Bi2MgTiO6 (bismuth magnesium titanate) in R3 was studied in HSE06 with spin-orbit coupling, where its computed band gap equals 3.66 eV.
In the lab, GeSe (orthorhombic, Pnma) shows a band gap of 1.16 eV. GeSe (germanium(II) selenide) in R-3m was studied in r²SCAN+rVV10, where its computed band gap equals 0.11 eV.
RaBa3O4 (radium barium oxide) in Pm-3m was studied in HSE06, where its computed band gap equals 3.12 eV.
Within HSE06, PbAlF5 (lead aluminum fluoride) in C2/c is found to have a computed band gap of 6.79 eV.
Ba3Mg6Bi5Sb (barium magnesium bismuth antimonide) in Pnma was studied in HSE06, where its computed band gap equals 1.14 eV.
Within r²SCAN+rVV10, BrCl6Pb2Tl in P21/m is found to have a computed band gap of 2.04 eV.
Experiment gives Be2SiO4 (R-3) a band gap of 8.5 eV (single crystal, 300 K, estimate from VUV reflection and luminescence excitation spectra). Within DD-r²SCANH, Be2SiO4 (beryllium orthosilicate) in I-4 is found to have a computed band gap of 10.38 eV.
Within HSE06, As2Fe2NiTe4 in P21/c is found to have a computed band gap of 0.70 eV.
Within HSE06, Sr2PCl in Fd-3m is found to have a computed band gap of 2.10 eV.
Within r²SCAN+rVV10, the Rb-Na-Bi compound RbNa2Bi in Fm-3m is found to have a computed band gap of 0.57 eV.
CsLuS2 (cesium lutetium sulfide) in R-3m was studied in HSE06, where its computed band gap equals 2.96 eV.
Within HSE06, vacancy-ordered double perovskite potassium hexachlorotitanate(IV) in Fm-3m is found to have a computed band gap of 3.39 eV.
the Ca-Sm-Ni compound Ca2SmNi2 in C2/m was studied in GGA-PBEsol (remark: 4f levels left out), where its computed band gap equals 0.00 eV.
Within r²SCAN, YCuCl4 (yttrium copper chloride) in I41/a is found to have a computed band gap of 2.46 eV.
ZrTeO4 in P21/c was studied in r²SCAN+rVV10, where its computed band gap equals 3.25 eV.
Measurements on MnAs (P63/mmc) find a band gap of 0 eV (metallic, no gap). Within r²SCAN, α-manganese monoarsenide in P63/mmc is found to have a computed band gap of 0.00 eV.